Formula & Space group & System & Functional & Remark & Calculated direct gap Eg^dir [eV] & observed \\
\hline
alpha-CsCl & Pm3̄m & after r2SCAN+rVV10 structural relaxation & r²SCANh & - & 6.60 & band gap 8.2 eV \\
K₃SbS₄ & Cmc2₁ & - & r2SCAN & - & 2.70 & - \\
Bi₂O₂Se & I4/mmm & - & HSEsol & - & 2.26 & - \\
Li₃BO₃ & P2₁/c & - & HSE06 & - & 7.24 & - \\
sulvanite-type Cu₃NbSe₄ & - & r2SCAN-optimized structure & HSE06 & - & 2.74 & smallest direct gap 2.45 eV (powder, optical absorption) \\
B1 NaBr & - & after r2SCAN+rVV10 structural relaxation & HISS & - & 6.07 & band gap 7.5 eV (NaCl structure, approximate value) \\
Cs2Sb & Pnma & - & vdW-DF3-opt2 & - & 0.40 & - \\
fangite (Tl₃AsS₄) & - & after r2SCAN+rVV10 structural relaxation & HLE17 & - & 1.82 & band gap 1.8 eV \\
LaSbS₂Br₂ & P2₁/c & after r2SCAN+rVV10 structural relaxation & B3LYP & it relaxed far from the starting structure & 3.45 & - \\
euclase (BeAlSiO₄(OH)) & - & - & revPBE & - & 5.53 & - \\
AlCl₃ & C2/m & - & r²SCAN-L & - & 5.71 & - \\
Cs₂HgSn₃S₈ & P2₁2₁2₁ & - & r²SCAN0 & - & 3.80 & band gap 2.72 eV (orthorhombic) \\
spinel CdIn₂O₄ & Fd3̄m & r2SCAN-optimized structure & an optimally tuned hybrid with spin-orbit coupling & - & 3.06 & - \\
Ba₃P₃O₁₀Cl & Pca2₁ & - & AM05 & - & 5.47 & - \\
Ni3TeO6 & R3 & - & r²SCANh & - & 3.15 & optical gap 2.6 eV (roughly, the onset of strong interband transitions, at 4.2 and 300 K, from optical transmittance, on a single crystal) \\
Tl3AsSe3 & R3m & on the r2SCAN+rVV10 structure & HSE06 with spin-orbit coupling & - & 0.92 & band gap 1.3 eV \\
CsYTe3O8 & R-3 & on the r2SCAN structure & mTASK & - & 4.76 & - \\
YAG (Y₃Al₅O₁₂) & - & - & HSE06+D3 & - & 6.31 & optical gap 6.9 eV (295 K, host exciton peak) \\
K₃Cu₃Th₂S₇ & Cmcm & - & r²SCAN-L & - & 1.55 & optical gap 2.49 eV (at an unstated temperature, by optical spectroscopy) \\
marcasite-type RuSb₂ & - & - & OFR2 & - & 0.53 & smallest direct gap 0.79 eV (orthorhombic marcasite-type, single crystal, along c, infrared reflectivity) \\
Pd₃P₂S₈ & P3̄m1 & after r2SCAN+rVV10 structural relaxation & DD-r²SCANH with spin-orbit coupling & - & 2.95 & - \\
cubic BAs & F-43m & - & r²SCANh & - & 3.99 & smallest direct gap 4.12 eV (298 K, ellipsometry) \\
Cu₃N & Pm3̄m & - & HSEsol & - & 1.54 & Cu3N (Pm-3m): smallest direct gap 1.9 eV (direct Tauc gap, N-rich film sputtered in N2+Ar at 5.0 Pa, surface oxidised, transmission) \\
NiTa2O6 & P42/mnm & - & r2SCAN & - & 2.78 & - \\
orthorhombic CuFe₂S₃ & - & - & B3LYP & - & 2.23 & - \\
tetragonal BiOBr & P4/nmm & - & HSE06 & - & 3.68 & smallest direct gap 3.0 eV (293 K, optical absorption) \\
Zn₂SiO₄-I & - & - & r²SCANh & - & 4.48 & band gap 5.4 eV (willemite) \\
Ga₂SnGeS₆ & Fdd2 & after r2SCAN+rVV10 structural relaxation & G₀W₀@r²SCAN & - & 2.56 & - \\
Tl4CdI6 & P4/mnc & on the r2SCAN+rVV10 structure & r²SCAN0 & - & 3.52 & band gap 2.8 eV (direct) \\
orthorhombic Sb₂Se₃ & Pnma & after r2SCAN+rVV10 structural relaxation & HISS & - & 1.65 & smallest direct gap 1.17 eV (orthorhombic, 298 K) \\
Bi₃O₄Cl & C2/c & r2SCAN-optimized structure & G₀W₀@r²SCAN & - & 4.11 & - \\
CuCd(SeO3)2 & P21/c & - & vdW-DF2 & - & 0.91 & - \\